Calculated properties

[PBEsol] half-Heusler SnPdTi (No. 216): bulk modulus = 134 GPa
[PET-MAD-S 1.6 (machine-learned potential)] HfTa2MoC4 (R3m): bulk modulus = 256 GPa
[PET-OMat-S (machine-learned potential)] tetragonal NiTi4P (No. 124): bulk modulus = 142 GPa
[MACE-MPA-0 (machine-learned potential)] rhombohedral lead metaantimonate (No. 166): bulk modulus = 102 GPa
[PBE] Ag (Fm-3m): bulk modulus = 93 GPa [experiment: bulk modulus = 105 GPa]
[MACE-MPA-0 (machine-learned potential)] hexagonal PbTa3S6 (No. 193): bulk modulus = 69 GPa
[MACE-MPA-0 (machine-learned potential)] cubic iron (No. 225): bulk modulus = 64 GPa [experiment: Fe (bcc, Im-3m): bulk modulus = 160 GPa]
[PBE] cubic strontium hexaboride (No. 221): bulk modulus = 147 GPa
[PET-OMat-S (machine-learned potential)] cubic BiPb (No. 225): bulk modulus = 45 GPa
[PBEsol] cubic cobalt (No. 225): bulk modulus = 248 GPa [experiment: bulk modulus = 182 GPa (300 K)]
[PET-OMat-S (machine-learned potential)] NaLiAu2Ge2 (Imm2): bulk modulus = 52 GPa
[PET-OMat-S (machine-learned potential)] tetragonal MnTiBa2O6 (No. 123) (remark: not the ground state): bulk modulus = 136 GPa
[PET-OMat-S (machine-learned potential)] Fe3Co2Mn (P4/mmm): bulk modulus = 193 GPa
[PET-OMat-S (machine-learned potential)] cubic Mo3Te (No. 225): bulk modulus = 176 GPa
[MACE-MPA-0 (machine-learned potential)] hexagonal ZnMgO2 (No. 187): bulk modulus = 140 GPa
[PBE] antiperovskite InLa3C: bulk modulus = 56 GPa